r2SCAN + SOC gives RbS2IO8 [C2/m] a r2SCAN gap with the coupling of 3.09 eV.

r2SCAN + SOC gives monoclinic Ba6O5Se [C2/m] a r2SCAN gap with the coupling of 2.45 eV.

r2SCAN + SOC predicts that trigonal AgMoSbO6 [P-31c] has a r2SCAN gap with the coupling of 0.41 eV.

r2SCAN + SOC predicts that tetragonal Ca3MgSe4 [P4/mmm] has a r2SCAN gap with the coupling of 2.34 eV.

r2SCAN + SOC gives Ba2InAlO5 [Imma] a r2SCAN gap with the coupling of 2.44 eV.

r2SCAN + SOC gives TlSrBr2Cl [Cmcm] a r2SCAN gap with the coupling of 3.87 eV.

r2SCAN + SOC gives rhombohedral Rb2GeTeO6 [R3] a r2SCAN gap with the coupling of 3.50 eV.

r2SCAN + SOC predicts that rhombohedral ScSiSe3 [R-3] has a r2SCAN gap with the coupling of 1.47 eV.

r2SCAN + SOC gives monoclinic Ag2Mo2O7 [C2/m] a r2SCAN gap with the coupling of 2.16 eV. In the lab, Ag2Mo2O7 (P-1) shows a band gap of 2.63 eV (diffuse reflectance).

r2SCAN + SOC predicts that cubic Sr6SnO8 [Fm-3m] has a r2SCAN gap with the coupling of 2.90 eV.

r2SCAN + SOC predicts that triclinic TlSi3BO8 [P-1] has a r2SCAN gap with the coupling of 4.56 eV.

r2SCAN + SOC gives monoclinic BiGaTe [Cm] a r2SCAN gap with the coupling of 0.00 eV.

r2SCAN + SOC predicts that orthorhombic Sc4O4S3 [Amm2] has a r2SCAN gap with the coupling of 1.93 eV.

r2SCAN + SOC predicts that Na3Ca4(PO4)3(TeO3) [P63] has a r2SCAN gap with the coupling of 5.26 eV.

r2SCAN + SOC gives monoclinic AgCuGa2Te2Se2 [C2] a r2SCAN gap with the coupling of 0.50 eV.

r2SCAN + SOC gives Fr2RbHg2F7 [I4/mmm] a r2SCAN gap with the coupling of 1.71 eV.

r2SCAN + SOC predicts that KLu2F7 [Cmmm] has a r2SCAN gap with the coupling of 6.02 eV.

r2SCAN + SOC predicts that monoclinic Tl2Ac2HfS6 [C2/m] has a r2SCAN gap with the coupling of 1.89 eV.

r2SCAN + SOC gives trigonal CsNaPtF6 [P312] a r2SCAN gap with the coupling of 3.08 eV.

r2SCAN + SOC predicts that triclinic C18H18N2 [P-1] has a r2SCAN gap with the coupling of 2.64 eV.

r2SCAN + SOC predicts that trigonal BaCaMgBr6 [P-31c] has a r2SCAN gap with the coupling of 5.16 eV.

r2SCAN + SOC gives SrLu2O4 [Fd-3m] a r2SCAN gap with the coupling of 3.62 eV.

r2SCAN + SOC gives cubic Sr2ScAsO6 [Fm-3m] a r2SCAN gap with the coupling of 4.00 eV.

r2SCAN + SOC gives HgCd4Se5 [P3m1] a r2SCAN gap with the coupling of 0.40 eV.

r2SCAN + SOC gives trigonal ordered K1.5Na0.5MgCl4 [P-3m1] a r2SCAN gap with the coupling of 5.66 eV.

r2SCAN + SOC predicts that Rb6UMo4O18 [C2/c] has a r2SCAN gap with the coupling of 2.50 eV.

r2SCAN + SOC predicts that tetragonal SiSe2 [I-42d] has a r2SCAN gap with the coupling of 2.72 eV. As measured, SiSe2 (phase not stated) has a band gap of 2.4 eV.

r2SCAN + SOC gives orthorhombic Rb2B2S5 [Pnma] a r2SCAN gap with the coupling of 3.08 eV.

r2SCAN + SOC predicts that monoclinic Cs3Bi2P3S12 [P21/c] has a r2SCAN gap with the coupling of 1.79 eV.

r2SCAN + SOC predicts that Ba2MgBiAs [Cmc21] has a r2SCAN gap with the coupling of 0.47 eV.

r2SCAN + SOC predicts that tetragonal Pb2IBrF2 [P4mm] has a r2SCAN gap with the coupling of 2.12 eV.

r2SCAN + SOC gives elpasolite-type Rb2NaAlF6 a r2SCAN gap with the coupling of 8.14 eV.